Simulation summary

compound & space group & system & lab value & method & remark & calculated energy gap [eV] \\
\hline
Pt$_{2}$Sn$_{3}$S$_{10}$ & #12 & sheet, 1-layer & - & HSE06+D3(BJ) & - & 2.6 \\
Mg2AgAuIn2Te6 & P1 & - & - & AK13 & - & 0.9 \\
Nd$_{2}$CN$_{2}$O$_{2}$ & #164 & - & - & HSE06 & - & 4.6 \\
(100)-oriented TiZnBaSe$_{4}$ surface & #125 & 12.2 Å thin film & - & HSE06 & - & 2.6 \\
InNi$_{2}$Te & #57 & - & - & PBEsol+DMFT & - & 0.0 \\
Co$_{8}$C$_{3}$N & #12 & - & - & r²SCAN & - & 0.0 \\
UMoC2 & Pnma & - & - & HSE06 & - & 0.0 \\
platinum monoboride & #69 & - & - & HSE06 & - & 0.0 \\
La4SnSe3 & I4/mmm & (100) surface, 6.1 Å film & - & HISS & - & 0.0 \\
(100)-oriented NbCs$_{2}$Cl$_{4}$I$_{2}$ surface & #139 & 15.4 Å thin film & - & r2SCAN+SOC & - & 0.0 \\
LiRuO3 & Pnma & (001) surface, 10.0 Å film & - & HISS & doubtful & 1.0 \\
(010)-oriented Ru$_{5}$Cr surface & #8 & 4.0 Å thin film & - & HSE06 & - & 0.0 \\
Ga$_{9}$Ag$_{2}$Mg$_{3}$ & #12 & - & - & PBEsol & - & 0.0 \\
W$_{3}$V$_{4}$ & #139 & - & - & optB88-vdW & - & 0.0 \\
(010)-oriented Co$_{2}$FeScSb$_{2}$ surface & #31 & 8.2 Å thin film & - & HISS & - & 0.0 \\
Fe2CoPdNi2 & C2/m & (100) surface, 3.8 Å film & - & r²SCAN & - & 0.0 \\
(001)-oriented CuNi$_{2}$Ti surface & #59 & 8.7 Å thin film & - & r²SCAN & - & 0.0 \\
NiPtSr$_{2}$O$_{6}$ & #148 & - & - & PBEsol & doubtful: the gap is so narrow that the bands may be crossed or inverted & 0.0 \\
(0001)-oriented Zn$_{3}$Mg$_{4}$ surface & #176 & 6.9 Å thin film & - & PBEsol & - & 0.0 \\
(11$\bar{2}$0)-oriented rubidium calcium trichloride surface & #161 & 11.3 Å thin film & - & HSE06 & - & 6.1 \\
In2S3 & R-3c & (10-10) surface, 7.6 Å film & bulk In2S3 (beta, tetragonal, I41/amd): band gap = 2.0 eV (single crystal, optical absorption) & PBEsol+D3(BJ) & - & 1.5 \\
MgPb$_{4}$Te$_{3}$Se$_{2}$ & #107 & - & - & HSE06 & - & 1.2 \\
Au$_{4}$ScCa$_{3}$ & #123 & - & - & TM & - & 0.0 \\
(010)-oriented TiZr$_{2}$C$_{2}$ surface & #12 & 9.3 Å thin film & - & r²SCAN & - & 0.0 \\